Computed values

Compound  Symmetry  System  Method  Remark  Cell volume per atom [Å³/atom]  expt.
Mg2AgCd  Fm-3m  at 2 GPa  PET-MAD-S 1.6 (machine-learned potential)  -  18.5  -
RuCo4Si10  No. 12  ε_[010] = -0.75%, uniaxial  PET-OMat-S (machine-learned potential)  -  13.2  -
Ge2Si5C5  No. 8  under 8 GPa  r2SCAN  doubtful: the cells may differ in a second way, such as a distortion that only some of them made, so their differences needn't come from the stated change  12.3  -
PbHgSSe  No. 123  -  PBEsol  -  24.3  -
antifluorite rubidium sulfide  -  under 2 GPa  CHGNet 0.3.0 (machine-learned potential)  -  36.2  Rb2S (Fm-3m) at ambient pressure: volume = 37.31 Å³/atom (diffraction)
TaNbO5  No. 10  -  PBEsol  -  17.3  -
Pt3NiSi4  No. 6  (001) biaxial strain, ε = +1%  PBE  -  14.7  -
PtCo3SiS2  No. 166  under 15 GPa  PBEsol  -  12.0  -